Calculated properties

wurtzite InN in P63mc, (0001) in-plane biaxial strain of +1.5% by DFT-r2SCAN -> cell volume per atom 15.9 A^3/atom; vs expt.: unstrained InN (P63mc): volume 15.39 Å³/atom (diffraction)
Ti5Ta in P-62m by EAM (force field) -> cell volume per atom 17.8 A^3/atom
AgIrPt4Al8 in P2/m by DFT-PBEsol -> cell volume per atom 15.4 A^3/atom
CuSnBi in R-3m by r2SCAN+SOC -> cell volume per atom 24.8 A^3/atom
Ru5CoNi2 in I4/mmm, at 4 GPa by PET-OMat-S (machine-learned potential) -> cell volume per atom 12.6 A^3/atom
Al5NPAs3 in R3m by DFT-HSE06 -> cell volume per atom 19.7 A^3/atom
Sr2AuZn in P21/m by PET-MAD-S 1.6 (machine-learned potential) -> cell volume per atom 30.2 A^3/atom
Zr4Cu in C2/m by DFT-PBEsol -> cell volume per atom 20.0 A^3/atom